Simulation summary

At the PBEsol level, a Sr substitutional on Y in Cl6 In2 K1 Y1 (R3, rhombohedral) (site fraction 1/4) shows a lattice constant a of 7.621 Å, a lattice constant c of 19.12 Å, a mean distance from the doped site to its 6 nearest neighbours of 2.879 Å and a change in volume per atom of -0.013 %.
According to EAM (force field), Ni1 Pt1 Ta4 (P4/mcc, tetragonal) has a shear modulus (Hill average) of 48.56 GPa, a Young's modulus (Hill average) of 132.9 GPa, an elastic constant C11 of 226.4 GPa, an elastic constant C12 of 179.6 GPa, an elastic constant C13 of 128.0 GPa and an elastic constant C33 of 204.1 GPa.
At the HSE06 level, WP2 (C2/m) (remark: doubtful: it includes the strain energy of another functional's geometry) shows a formation energy of -0.4 eV/atom.
At the PET-OMat-S (machine-learned potential) level, a neutral As-on-In antisite (site 6 of 6) in As3 In6 P2 Sb1 (P1, triclinic) (24-atom simulation cell, with respect to the elemental phases) shows a formation energy of 1.3 eV.
At the r2SCAN+D3(BJ) level, a Cl substitutional on S (site 7 of 8) in S8 Sn3 Ti1 (P3m1, trigonal) (site fraction 1/24) (remark: doubtful) shows a net spin moment of the cell of 0.121 μB and a largest spin moment on one atom of 0.079 μB.
According to PET-OMat-S (machine-learned potential), Ru2Ni (Cmcm) has a volume of 13 Å³/atom.
According to HSE06+D3(BJ), Y substituting for Zr in ZrS2 (P63mc) (1 in 8) (remark: doubtful: it includes the strain energy of another functional's geometry) has a substitution energy of 0.8 eV.
At the r2SCAN level, a neutral Rh-on-Al antisite (8-fold site) in Al3 Rh1 (P42/mnm, tetragonal) (periodic cell with 32 atoms) shows a density of states within about 0.4 eV of the Fermi level of 0.212 states/eV per atom.
At the PBEsol level, a Pd substitutional on Rh in half-Heusler ScRhTe (site fraction 1/8) shows a calculated widest gap near the Fermi level of 0.490 eV and a calculated gap between filled and empty levels of 0.000 eV.
According to rev-vdW-DF2, Mg3 N8 Si4 Zn1 (P1, triclinic) has a calculated widest gap near the Fermi level of 3.735 eV and a calculated gap between filled and empty levels of 3.735 eV.
According to r2SCAN, Ca substituting for Sr in SrMg11Pt (C2/m) (1 in 4) has a density of states within about 0.4 eV of the Fermi level of 0.462 states/eV per atom.
At the r2SCAN level, Ba1 Mn1 P1(100) (P4/nmm, tetragonal) (thickness t = 7.5 Å) (remark: doubtful: it includes the strain energy of another functional's geometry) shows a surface energy of 0.8 J/m2.
At the MACE-MPA-0 (machine-learned potential) level, Al3 Co1 Ni1 (Imm2, orthorhombic) shows a shear modulus (Hill average) of 54.19 GPa, a Young's modulus (Hill average) of 141.9 GPa, a Poisson's ratio (Hill average) of 0.310, a longitudinal speed of sound in a polycrystal of 6.267 km/s, a transverse speed of sound in a polycrystal of 3.291 km/s and an elastic Debye temperature of 463.9 K.
According to PBEsol, Co1 Cu1(11-20) (R-3m, rhombohedral) (thickness t = 5.0 Å) has a surface energy of 2.4 J/m2.
When undoped GaSe (R3m) is measured, the band gap is 2.1 eV (Photoluminescence). At the HSEsol level, a Ti substitutional on Se (site 1 of 2) in gamma-gallium selenide (R3m, rhombohedral) (site fraction 1/14) shows a calculated widest gap near the Fermi level of 1.227 eV and a calculated gap between filled and empty levels of 1.227 eV.
At the r2SCAN level, a neutral vacant C site (site 3 of 5) in C5 Mo1 Nb1 W3 (P3m1, trigonal) (periodic cell with 40 atoms) shows a mean outward shift of the defect site's first shell of neighbours of 0.025 Å and a largest shift of a host atom of 0.041 Å.